K2TeI2Cl4 [I4/m] by HSE → theoretical energy gap 2.45 eV
VCaLiO4 [Imma] by r²SCAN → theoretical energy gap 3.72 eV
BiAuBa [P-6m2] by r²SCAN+rVV10 → theoretical energy gap 0.00 eV
SnLi2GeS4 [Cm] by r²SCAN+rVV10 → theoretical energy gap 2.22 eV
CuCs2HCl6 [I4/mmm] by HSE → theoretical energy gap 1.91 eV
NiK2P [P21/m] by r²SCAN+rVV10 → theoretical energy gap 0.00 eV
Li4Na2S3 [I4/mmm] by HSE → theoretical energy gap 4.44 eV
Ca3P2 (calcium phosphide) [Pnma], start: r²SCAN by GW (G₀W₀@r²SCAN) → theoretical energy gap 1.88 eV
PtPbO3 [Cmcm] by r²SCAN → theoretical energy gap 0.57 eV
Mg3Sr2Li [P63/mmc] by r²SCAN → theoretical energy gap 0.00 eV
Bi4Cd2O7I2 [P21], start: HSE06 by G₀W₀@HSE06 with spin-orbit coupling → theoretical energy gap 3.28 eV
PtFeP4 [P21/c] by HSE → theoretical energy gap 0.00 eV
BaAsO2I [Ama2] by r²SCAN+rVV10 → theoretical energy gap 3.20 eV
HgGaBSe4 [I-4] by GW (G₀W₀@r²SCAN) → theoretical energy gap 2.36 eV
AgLaO3 [Pnma] by HSE → theoretical energy gap 1.61 eV
CuNd2CsSe4 [Cmcm] by HSE (remark: 4f levels left out) → theoretical energy gap 1.65 eV
Na3YBi2 [Pmn21] by HSE → theoretical energy gap 1.06 eV
Zr2HfN4 [R-3m] by HSE → theoretical energy gap 2.01 eV
Pd2InAl [Fm-3m] by GGA-PBEsol → theoretical energy gap 0.00 eV
BaSbTe3F [P4/nmm] by r²SCAN+rVV10 → theoretical energy gap 0.00 eV
BaSiN2 [Cmce] by HSE → theoretical energy gap 4.12 eV; vs experiment: band gap = 4.1 eV (powder, diffuse reflectance)
ThMgO3 [Pnma] by HSE → theoretical energy gap 6.58 eV
Bi2LaO4I [P4/mmm] by r²SCAN+D4 → theoretical energy gap 1.66 eV
MgBr2 (magnesium bromide) [I-42d] by r²SCAN+rVV10 → theoretical energy gap 4.83 eV; vs experiment: MgBr2 (P-3m1): band gap = 8.2 eV